When ordered Ge0.5Si0.5C in P-6m2 (+1% uniaxial strain along [11-20]) is calculated with PBEsol+D3(BJ)+SOC, the calculated electronic band gap is 1.5 eV.
We ran PET-OMAD-S (machine-learned potential) on Cd3S2Te in P63mc and found that its E_f is -0.5 eV atom⁻¹.
We ran PBEsol on Ti2WIn in P4/mmm and found that its θ_D from the mean sound velocity is 351.7 K.
We ran PBEsol on Pd2ScSi2 in I4/mmm and found that its volume is 16 Å^3/atom.
When ZnRhZrMg in F-43m is calculated with LDA, the E_f is -0.5 eV atom⁻¹.
We ran BEEF-vdW on ordered Rb0.5Li0.5Br in R-3m and found that its volume is 31 Å^3/atom. Experimentally, Rb0.5Li0.5Br (Cmcm) has a volume of 31.56 Å³/atom (diffraction).
When LaPtNiGa in R3m is calculated with PBEsol, the stiffness matrix element C13 is 70.07 GPa, the stiffness matrix element C33 is 133.0 GPa, the stiffness matrix element C44 is 22.69 GPa, the orientationally averaged unscreened plasma frequency is 4.876 eV, the in-plane Drude plasma frequency is 5.351 eV and the free-carrier plasma energy in the c direction is 3.751 eV.
We ran HISS on RuNb3 in Fm-3m (at 15 GPa) (remark: without LO-TO splitting) and found that its highest Γ-point phonon frequency is 263 cm⁻¹.
We ran r²SCAN on L11 PdPt in R-3m and found that its E_f is 0.0 eV atom⁻¹.
We ran PET-OMAD-S (machine-learned potential) on Sn2AsI in R-3m (on the lattice of Pb2AsI) and found that its lowest optical phonon frequency at Γ (imaginary shown as negative) is -28.02 cm⁻¹.
When TlRb3Si2Se6 in P1 is calculated with r²SCAN, the volume is 33 Å^3/atom.
We ran PBEsol on NaRbSe in P4/nmm and found that its stiffness matrix element C13 is 15.99 GPa, its stiffness matrix element C33 is 32.43 GPa, its stiffness matrix element C44 is 10.11 GPa, its Poisson's ratio (Voigt–Reuss–Hill average) is 0.274, its polycrystalline P-wave velocity is 3.244 km/s and its polycrystalline transverse sound velocity is 1.811 km/s.
We ran HSE06 on PdSe in P42/mmc (at 3 GPa) (remark: doubtful) and found that its calculated minimum direct band gap is 0.896 eV.
We ran AM05 on ordered PbSi0.5Ge1.5 in Cm (at 6 GPa) and found that its volume is 25 Å^3/atom.
We ran r²SCAN on ordered In0.6Al0.4P0.4Sb0.6 in R3m and found that its volume is 29 Å^3/atom.
We ran HISS on CoPdNi4 in Cmmm (+0.75% biaxial strain in the (001) plane) (remark: doubtful: it relaxed to a cell whose proportions differ from the given one's by over 8%) and found that its D(E) averaged from about 0.2 eV below to about 0.2 eV above E_F is 0.287 states/eV per atom, its near-E_F spin polarization is -31.43 %, its maximum spin magnetic moment on a single atom is 2.141 Bohr magnetons, its energy difference ΔE with respect to the unstrained lattice is 42.34 meV per atom and its average in-plane stress (σ_xx + σ_yy)/2 (tensile > 0) is 0.642 GPa.
We ran PBEsol on Sc2SnSe4 in Fd-3m (remark: doubtful) and found that its static k value is 23.
When PdV in Pmma is calculated with RPA@r2SCAN (remark: doubtful: it includes the strain energy of another functional's geometry), the E_f is -0.2 eV atom⁻¹.
We ran HSE06 on Ag2CdVTe4 in I-42m (-0.5% uniaxial strain along [001]) and found that its calculated electronic band gap is 0.0 eV.
We ran SevenNet-l3i5 (machine-learned potential) on AgYAl4 in Immm (remark: doubtful: it relaxed to a cell whose proportions differ from the given one's by over 8%; without LO-TO splitting) and found that its highest Γ-point phonon frequency is 337 cm⁻¹.
We ran PET-OMat-S (machine-learned potential) on Zn3CuTe4 in P-43m and found that its bulk elastic modulus is 45 GPa.
When TiMnF6 in Fm-3m (+1% uniaxial strain along [111]) is calculated with HSE06, the total magnetic moment per atom is 0.6 μ_B/atom.
We ran SevenNet-l3i5 (machine-learned potential) on ScSbNi2O6 in R3 (-0.5% biaxial strain in the (11-20) plane) (remark: not the ground state) and found that its volume is 11 Å^3/atom.
When HgSiF6 in R-3 is calculated with PBEsol, the calculated minimum direct band gap is 3.322 eV.
When InHgMoF6 in P312 is calculated with r2SCAN+rVV10 (remark: doubtful: it relaxed to a cell whose proportions differ from the given one's by over 8%), the volume is 19 Å^3/atom.
We ran LDA on P4Te3 in R-3m and found that its calculated electronic band gap is 0.0 eV.
When CoRh3Fe2Ga2 in Fmmm is calculated with HSE06, the D(E) averaged from about 0.4 eV below to about 0.4 eV above E_F is 0.200 states/eV per atom, the near-E_F spin polarization is 57.08 %, the largest normal-mode wavenumber at the simulation cell's Brillouin-zone center is 283.3 cm⁻¹, the maximum spin magnetic moment on a single atom is 3.610 Bohr magnetons and the alloy formation enthalpy from the P4/mmm parent compounds Co2FeGa and Rh2FeGa is -20.80 meV per atom.
When SnCs2BrCl3I2 in Fmm2 is calculated with PBEsol, the volume is 36 Å^3/atom.
When ordered Mg0.25Cd0.5Zn0.25S in Pm is calculated with SevenNet-0 (machine-learned potential), the isotropic shear modulus μ (Hill approximation) is 19.46 GPa, the Hill Young's modulus E_H is 52.26 GPa, the Poisson's ratio (Voigt–Reuss–Hill average) is 0.343, the polycrystalline P-wave velocity is 4.596 km/s, the polycrystalline transverse sound velocity is 2.250 km/s and the θ_D from the mean sound velocity is 261.2 K.
When AlB2-type CrB2 in P6/mmm is calculated with HSE06, the lowest optical phonon frequency at Γ (imaginary shown as negative) is 427.8 cm⁻¹.
We ran SCAN0 on ordered Ga0.5Al0.5As0.5Sb0.5 in Pmc21 (-0.5% biaxial strain in the (100) plane) and found that its calculated minimum direct band gap is 1.655 eV, its energy difference ΔE with respect to the unstrained lattice is 0.866 meV per atom and its average in-plane stress (σ_xx + σ_yy)/2 (tensile > 0) is -0.738 GPa.
When orthorhombic IrV (+2.4% uniaxial strain along [010]) is calculated with PBEsol, the volume is 13 Å^3/atom. As measured, unstrained IrV (Cmmm) has a volume of 13.67 Å³/atom (diffraction).